Calculated properties

formula, space group, system, theory, result, observed
Sc6As4TeS, C2/m, +1% uniaxial strain along [001], r²SCAN, a 6.718 Å; b-axis lattice constant 11.67 Å; lattice parameter c 6.794 Å; mass density 4.819 g/cm^3; mean distance to the closest neighbouring atom 2.679 Å; smallest first-neighbour distance of arsenic 2.661 Å, -
GaAgP2Se6, "P-31c, No. 163", under biaxial strain of +0.5% in the (0001) plane, HSE06+D3, a 6.403 Å; lattice parameter c 13.62 Å; mass density 4.899 g/cm^3; mean distance to the closest neighbouring atom 2.304 Å; smallest first-neighbour distance of selenium 2.192 Å; distance from selenium to the furthest atom in its first coordination sphere 2.192 Å, "unstrained GaAgP2Se6 (β, trigonal): density = 5.05 g/cm³ (calculated from lattice parameters, X-ray density); unstrained GaAgP2Se6 (P-31c): a = 6.375, c = 13.32 Å (diffraction)"
LiNa3B4C4, "P-6m2, No. 187", -, HSE, a 5.568 Å; lattice parameter c 4.063 Å; mass density 2.545 g/cm^3; mean distance to the closest neighbouring atom 1.932 Å, -
V5Ba5O14, "P-3m1, No. 164", under 4 GPa pressure, r²SCAN, a 5.699 Å; lattice parameter c 11.93 Å; mass density 5.766 g/cm^3; mean distance to the closest neighbouring atom 2.025 Å; smallest first-neighbour distance of vanadium 1.702 Å; distance from vanadium to the furthest atom in its first coordination sphere 2.043 Å, "V5Ba5O14 (P-3m1) at ambient pressure: a = 5.78, c = 11.897 Å (powder, Guinier XRD)"
Ga3InP2Sb2, "Cmm2, No. 35", -3% uniaxial strain parallel to [100], r²SCAN, a 8.059 Å; b-axis lattice constant 8.370 Å; lattice parameter c 5.995 Å; mass density 5.170 g/cm^3; mean distance to the closest neighbouring atom 2.483 Å; smallest first-neighbour distance of antimony 2.613 Å, -
In3NiAg4, "P2/m, No. 10", -, r²SCAN, a 4.699 Å; b-axis lattice constant 3.379 Å; lattice parameter c 9.390 Å; mass density 9.380 g/cm^3; mean distance to the closest neighbouring atom 2.762 Å; β (conventional cell) 97.73 degrees, -
TlLaSeTe, "P-6m2, No. 187", under biaxial strain of -1.6% in the (0001) plane, HSE, a 4.437 Å; lattice parameter c 16.21 Å; mass density 6.609 g/cm^3; mean distance to the closest neighbouring atom 3.169 Å; smallest first-neighbour distance of selenium 3.017 Å; distance from selenium to the furthest atom in its first coordination sphere 3.400 Å, -
AlIrCa2O6, "C2/m, No. 12", -, r²SCAN, a 9.255 Å; b-axis lattice constant 5.341 Å; lattice parameter c 5.407 Å; mass density 6.042 g/cm^3; mean distance to the closest neighbouring atom 1.983 Å; β (conventional cell) 125.6 degrees, -
Bi2Zn2Ba, "I4/mmm, No. 139", +0.5% uniaxial strain parallel to [110], r²SCAN, a 5.074 Å; lattice parameter c 11.02 Å; mass density 8.030 g/cm^3; mean distance to the closest neighbouring atom 2.910 Å; smallest first-neighbour distance of bismuth 2.966 Å; distance from bismuth to the furthest atom in its first coordination sphere 2.966 Å, -
Al3GaBAs5, "R3m, No. 160", "ordering with R3m symmetry, 29% of pairs unlike", HSE, a 3.894 Å; lattice parameter c 48.10 Å; mass density 4.228 g/cm^3; mean distance to the closest neighbouring atom 2.338 Å, -
Ru6Ti5, "Immm, No. 71", under biaxial strain of -1% in the (100) plane, r²SCAN, a 4.326 Å; b-axis lattice constant 6.013 Å; lattice parameter c 12.63 Å; mass density 8.553 g/cm^3; mean distance to the closest neighbouring atom 2.567 Å; smallest first-neighbour distance of ruthenium 2.535 Å, -
beta-Li3PO4, -, -2% uniaxial strain parallel to [100], GGA-PBEsol, a 5.975 Å; b-axis lattice constant 5.266 Å; lattice parameter c 4.863 Å; mass density 2.513 g/cm^3; mean distance to the closest neighbouring atom 1.690 Å; smallest first-neighbour distance of phosphorus 1.550 Å, "Li3PO4 (Pmn21): a = 6.115, b = 5.239, c = 4.855 Å (diffraction, on the paper's own axes); unstrained Li3PO4 (lithiophosphate, Pmn21): density = 2.46 g/cm³ (measured specific gravity)"